Calculated properties

Formula & Space group & Case & experiment & Method & Result \\
\hline
TiO$_2$ & Pmmn, orthorhombic & - & TiO2 (P42/mnm): volume = 10.41 Å³/atom (diffraction) & r2SCAN+rVV10 & volume per atom 11.0 Å³ per atom \\
CsBr$_2$F & P4/mmm, tetragonal & - & - & r²SCAN & high-frequency dielectric constant 3.32; frequency of the softest optical mode at the Brillouin-zone center -65 cm⁻¹; highest Γ-point phonon frequency including LO–TO splitting 289 cm⁻¹ \\
CsHf(OH)$_5$ & P$\bar{1}$, triclinic & - & - & r²SCAN & formation energy -1.84 eV per atom \\
KReO$_4$ & I4$_1$/a, tetragonal & temperature: 300 & - & Boltzmann equation in r2SCAN & average lattice thermal conductivity at room temperature (r2SCAN) 0.96 W/m-K; minimum over directions of the lattice thermal conductivity κ$_l$ at room temperature from r2SCAN Boltzmann transport 0.94 W/m-K; lattice thermal conductivity anisotropy ratio κ$_{max}$/κ$_{min}$ at room temperature (BTE, r2SCAN) 1.05; mean relative phonon linewidth at room temperature (BTE, r2SCAN) 5.7 %; fraction of the phonon thermal conductivity carried by interband tunneling at room temperature (r2SCAN BTE) 21 % \\